First-principles data

crystal & space group & case & method & remark & result & experiment \\
\hline
TiSiO4 & I-4, tetragonal & (001) in-plane biaxial strain of +3% & MS-B86bl & - & theoretical smallest direct gap 4.301 eV & - \\
InPS4 & I222, orthorhombic & - & MGGAC & - & theoretical smallest direct gap 3.039 eV & InPS4 (I-4): band gap = 3.44 eV \\
Ag3Sb11 & Cm & - & HSE06 & - & theoretical smallest direct gap 1.010 eV; hole mass (harmonic mean over directions) 0.564 m_e & - \\
GaInCu2Se4 & I-4, tetragonal & - & r2SCAN0 & - & theoretical smallest direct gap 3.264 eV & - \\
chalcopyrite InAgTe2 & - & (100) in-plane biaxial strain of -0.8% & evGW0@r2SCAN & - & theoretical smallest direct gap 0.917 eV & unstrained InAgTe2 (I-42d): smallest direct gap = 1.12 eV (300 K, absorption) \\
GaKSi & P-6m2, hexagonal & - & r2SCAN0 & - & theoretical smallest direct gap 1.566 eV & - \\
AlZnBSe4 & I-4, tetragonal & at the lattice parameters of ZnAlBS4 & HSE06 & - & theoretical smallest direct gap 3.491 eV & - \\
Ge2BiGaTe5 & Cm, monoclinic & - & rev-vdW-DF2 & - & theoretical smallest direct gap 0.339 eV & - \\
K3Ta2BiO9 & P-3m1 & - & LDA (VWN) & - & theoretical smallest direct gap 1.794 eV & - \\
Sn2Ba4SeS7 & P1, triclinic & - & RS-DDH & doubtful: the cells may differ in a second way, such as a distortion that only some of them made, so their differences needn't come from the stated change & theoretical smallest direct gap 3.624 eV & - \\
tetragonal TiPbO3 & - & (100) in-plane biaxial strain of +1% & HISS & - & theoretical smallest direct gap 4.434 eV & - \\
In2ScYN4 & I4/mmm, tetragonal & at 8 GPa & DSH+SOC & - & theoretical smallest direct gap 1.582 eV & - \\
ScSn2NbO6 & Amm2 & - & GW (G0W0@PBE) & - & theoretical smallest direct gap 3.720 eV & - \\
Mg3CaSe4 & Cm, monoclinic & - & HSEsol & - & theoretical smallest direct gap 3.417 eV & - \\
AlIrTaLi & F-43m, cubic & - & HSE06 & - & theoretical smallest direct gap 2.083 eV & - \\
Nb2Ta2AsN3 & Pmm2, orthorhombic & (001) in-plane biaxial strain of -0.8% & HSE06 & - & theoretical smallest direct gap 0.882 eV; energy relative to the unstrained cell 3.159 meV/atom; mean in-plane stress, positive in tension -5.226 GPa & - \\
ZnFr2H4 & I4/mmm, tetragonal & - & HSE06 & - & theoretical smallest direct gap 2.408 eV; hole mass (harmonic mean over directions) 1.091 m_e & - \\
In5P2Sb3 & I-4m2, tetragonal & - & HSE06 & - & theoretical smallest direct gap 0.312 eV & - \\
Bi2CaO6 & P-31m, trigonal & - & DSH & - & theoretical smallest direct gap 4.288 eV & - \\
BeCd2ZnS4 & R3m & -1.2% uniaxial strain along [11-20] & DD-RSH-CAM & - & theoretical smallest direct gap 3.061 eV & - \\
ZnGeO3 & C2/m, monoclinic & at the lattice parameters of ZnSnO3 & PBEsol & - & theoretical smallest direct gap 0.700 eV & - \\
Cu2HgGeTe2SSe & Cm & -2.4% uniaxial strain along [001] & HSE06 & doubtful & theoretical smallest direct gap 0.513 eV & - \\
2H-SnS2 & P-3m1, trigonal & uniaxially strained by -3% along [1-100], zero transverse strain & HSE06+D3(BJ) & - & theoretical smallest direct gap 2.787 eV & unstrained SnS2 (CdI2 type (C6), P-3m1): smallest direct gap = 2.88 eV (direct transition, optical absorption) \\
Zn3SeTe2 & P6_3mc, hexagonal & - & evGW0@r2SCAN & - & theoretical smallest direct gap 1.907 eV & - \\
Ga2Se2Te & I4_1md, tetragonal & (100) in-plane biaxial strain of +3% & r2SCAN+D3(BJ) & - & theoretical smallest direct gap 1.896 eV & - \\
Al3InSbAs3 & P3m1, trigonal & (10-10) in-plane biaxial strain of +1.5% & N12 & - & theoretical smallest direct gap 0.303 eV & - \\
ZnCa3O4 & I4/mmm, tetragonal & - & LDA & - & theoretical smallest direct gap 2.839 eV & - \\
Cu2CdGeSe4 & I-42m & on the lattice of Cu2CdSnSe4 & HLE17 & - & theoretical smallest direct gap 0.285 eV & unstrained Cu2CdGeSe4 (I-42m): band gap = 1.14 eV (powder, external quantum efficiency edge) \\
NaCs3Fr2H6 & Cm, monoclinic & - & HISS & - & theoretical smallest direct gap 3.292 eV & - \\
BN & P-6m2 & - & HSE06 & - & theoretical smallest direct gap 5.876 eV & BN (hexagonal (layered), P63/mmc): smallest direct gap = 6.42 eV (film, 300 K, photocurrent excitation spectroscopy) \\
HgRb2GeSe4 & I-42m, tetragonal & (100) in-plane biaxial strain of -1% & M06-SX & - & theoretical smallest direct gap 2.971 eV & - \\
BiSc2NaO6 & R3, rhombohedral & - & LDA & - & theoretical smallest direct gap 1.657 eV & - \\